Computed values

With optB88-vdW, we obtain for RuTe2 in Pa-3 (remark: doubtful: the gap is so narrow that the bands may be crossed or inverted) a calculated E_gap of 0.11 eV. Experiment gives RuTe2 (Pa-3) a band gap of 0.39 eV (single crystal, optical absorption). Calculations on Bi2Te3 in R-3m with HSE06 yield a calculated E_gap of 0.56 eV. When it is measured, the band gap is 0.13 eV (298 K). Calculations on a free-standing 2D crystal of HfS2 (in-plane εxx = εyy = +3%) with GGA-PBEsol yield a calculated E_gap of 1.44 eV. With r²SCAN, we obtain for CoAgAl in P3m1 (biaxially strained by +2.4% in the (0001) plane, cell otherwise fixed) a calculated E_gap of 0.00 eV. With PBE+D3(BJ), we obtain for γ-P3N5 in Imm2 (-3.6% equibiaxial strain in (001)) a calculated E_gap of 2.40 eV. Experimentally, P3N5 (amorphous) has an optical gap of 5.1 eV (film, approximate value). With GGA-PBE, we obtain for ScNi6AsP3 in P-6m2 a calculated E_gap of 0.00 eV. With GGA-PBEsol, we obtain for Hf5Zr2C7 in I4/mmm (-2% equibiaxial strain in (001)) a calculated E_gap of 0.00 eV. With r²SCAN, we obtain for BaSrHf2O6 in Fm-3m (+1.6% equibiaxial strain in (110)) a calculated E_gap of 4.04 eV. Calculations on CuIn2AsS2 in I-4m2 with GGA-PBE yield a calculated E_gap of 0.00 eV. Calculations on HfZrN2 in P-6m2 (+1.6% biaxial strain in the (0001) plane) with LDA yield a calculated E_gap of 0.00 eV. With GGA-PBE, we obtain for W3Ti2 in I4/mmm a calculated E_gap of 0.00 eV. Calculations on Al2NP in P-6m2 with r²SCAN yield a calculated E_gap of 0.22 eV. Calculations on GaB5N3P3 in Amm2 with HSE06@PBE yield a calculated E_gap of 1.11 eV. Calculations on Li2AuGa in F-43m (at 15 GPa) with GGA-PBEsol yield a calculated E_gap of 0.00 eV. With HSE06, we obtain for SnSi3O8 in C2 (at 10 GPa) a calculated E_gap of 5.03 eV. Calculations on CaZnO2 in P3m1 (+2% biaxial strain in the (0001) plane) with GGA-PBEsol yield a calculated E_gap of 2.10 eV.